rhombohedral Sm: theory against experiment

Shear modulus
- calculated, DFT-r2SCAN: 22 GPa
- lab: 19.5 GPa (CRC handbook value)
- lab: 19.9 GPa (polycrystal, 300 K)

Debye temperature
- calculated, DFT-r2SCAN: 175 K
- calculated, AM05: 183 K
- calculated, RPBE: 176 K
- calculated, DFT (LDA): 182 K
- calculated, PBE+D3: 184 K
- calculated, OFR2: 179 K
- calculated, DFT-PBEsol: 183 K
- calculated, revPBE+D3: 185 K
- calculated, vdW-DF2: 174 K
- calculated, optB86b-vdW: 181 K
- calculated, DFT-PBE: 179 K
- calculated, r2SCAN+D3: 177 K
- calculated, vdW-DF-cx: 183 K
- calculated, SCAN: 171 K
- lab: 166 K (rhombohedral, mean value)
- lab: 147 K (calorimetric)
- lab: 169 K (compiled low-temperature limit)
- lab: 145 K (293 K, calorimetric)

Transverse speed of sound
- calculated, RPBE: 1.76 km/s
- calculated, r2SCAN+D4: 1.74 km/s
- calculated, DFT-PBE: 1.76 km/s
- calculated, DFT-r2SCAN: 1.74 km/s
- calculated, DFT (LDA): 1.72 km/s
- calculated, OFR2: 1.75 km/s
- calculated, MS2: 1.77 km/s
- calculated, DFT-PBEsol: 1.76 km/s
- calculated, revTPSS: 1.78 km/s
- calculated, rVV10: 1.78 km/s
- calculated, rev-vdW-DF2: 1.75 km/s
- calculated, PBE+D3: 1.78 km/s
- calculated, optB88-vdW: 1.74 km/s
- calculated, r2SCAN+D3: 1.74 km/s
- lab: 1.618 km/s (293 K)
- lab: 1.64 km/s

Density
- calculated, rev-vdW-DF2: 7.69 g/cm³
- calculated, DFT-r2SCAN: 7.25 g/cm³
- calculated, optB86b-vdW: 7.71 g/cm³
- lab: 7.54 g/cm³ (trigonal, 298 K)
- lab: 7.52 g/cm³ (α, rhombohedral)
- lab: 7.586 g/cm³
- lab: 7.537 g/cm³ (rhombohedral)

Volume
- calculated, r2SCAN+D4: 34.13 Å³/atom
- calculated, PBE0: 35.54 Å³/atom
- calculated, DFT (LDA): 30.29 Å³/atom
- calculated, OFR2: 32.96 Å³/atom
- calculated, SCAN: 32.96 Å³/atom
- calculated, revPBE: 35.07 Å³/atom
- calculated, DFT-r2SCAN: 34.46 Å³/atom
- calculated, optB88-vdW: 32.84 Å³/atom
- calculated, B3LYP: 35.43 Å³/atom
- calculated, DFT-HSE06: 35.25 Å³/atom
- calculated, DFT-PBE: 33.95 Å³/atom
- calculated, AM05: 32.26 Å³/atom
- calculated, rVV10: 34.04 Å³/atom
- calculated, DFT-PBEsol: 31.84 Å³/atom
- lab: 33.12 Å³/atom (diffraction)

Young's modulus
- calculated, DFT-r2SCAN: 55 GPa
- lab: 49.7 GPa (CRC handbook value)
- lab: 50 GPa (rhombohedral)
- lab: 49.8 GPa (polycrystal, 300 K)